When a Hf-on-Zr substitution in rutile-type ZrO2 [P42/mnm] (on 1 of 8 sublattice sites) is calculated with HSE06@PBE, the calculated largest energy gap near the Fermi level is 5.638 eV and the calculated ε(lowest unoccupied) − ε(highest occupied) is 5.638 eV. Measurements on ZrO2 (phase not stated) find a band gap of 5.8 eV (gate oxide).
We ran HSE06@PBE on ordered In0.25Ga0.75Te [P3m1] and found that its calculated largest energy gap near the Fermi level is 0.660 eV and its calculated ε(lowest unoccupied) − ε(highest occupied) is 0.660 eV.
When ordered YSc0.5In0.5N2 [R3m] (biaxially strained by -3.6% in the (0001) plane) is calculated with rVV10, the calculated largest energy gap near the Fermi level is 0.556 eV and the calculated ε(lowest unoccupied) − ε(highest occupied) is 0.556 eV.
When a neutral Sc-site vacancy in ScInO3 [R32] (40-atom host supercell) is calculated with HSEsol, the calculated largest energy gap near the Fermi level is 2.703 eV, the calculated ε(lowest unoccupied) − ε(highest occupied) is 1.041 eV, the total spin magnetic moment of the cell is 3 Bohr magnetons and the largest local magnetic moment (spin contribution) is 0.650 Bohr magnetons.
We ran HSE03 on a neutral Ti-site vacancy (site 2 of 2) in ordered Hf0.25Zr0.25Ti0.5O2 [P2] (24-atom host supercell) (remark: doubtful) and found that its calculated largest energy gap near the Fermi level is 2.313 eV, its calculated ε(lowest unoccupied) − ε(highest occupied) is 0.712 eV, its total spin magnetic moment of the cell is 0.000 Bohr magnetons and its largest local magnetic moment (spin contribution) is 0.629 Bohr magnetons.
When neutral In on the Al site (6-fold site) in InAlO3 [P1] (30-atom host supercell) is calculated with HSE06@PBE, the calculated largest energy gap near the Fermi level is 3.392 eV and the calculated ε(lowest unoccupied) − ε(highest occupied) is 3.392 eV.
We ran HSE03 on Y3ScIn4Al4N12 [P3m1] and found that its calculated largest energy gap near the Fermi level is 2.461 eV and its calculated ε(lowest unoccupied) − ε(highest occupied) is 2.461 eV.
When fluorite-type SrCl2 [Fm-3m] is calculated with PBE, the calculated largest energy gap near the Fermi level is 5.454 eV and the calculated ε(lowest unoccupied) − ε(highest occupied) is 5.454 eV. Experimentally, SrCl2 (Fm-3m) has a band gap of 7.5 eV (Cl K and L2).
We ran HSEsol on Cs2HgO2 [I4/mmm] (biaxially strained by -2% in the (001) plane) and found that its calculated largest energy gap near the Fermi level is 3.365 eV and its calculated ε(lowest unoccupied) − ε(highest occupied) is 3.365 eV.
We ran PBE0 on the neutral In self-interstitial in Sc2YInO6 [R3] (40-atom host supercell) (remark: doubtful) and found that its calculated largest energy gap near the Fermi level is 2.049 eV.
We ran optB88-vdW on a Mo-on-Ta substitution (site 1 of 2) in YScTa2O8 [P2] (on 1 of 4 sublattice sites) and found that its calculated largest energy gap near the Fermi level is 2.418 eV and its calculated ε(lowest unoccupied) − ε(highest occupied) is 0.264 eV.
We ran r2SCAN on Pb substituting for Tl (10-fold site) in tetragonal TlS [I4/mcm] (1 in 16) and found that its calculated largest energy gap near the Fermi level is 0.307 eV and its calculated ε(lowest unoccupied) − ε(highest occupied) is 0.000 eV. As measured, undoped TlS (I4/mcm) has a band gap of 0.9 eV.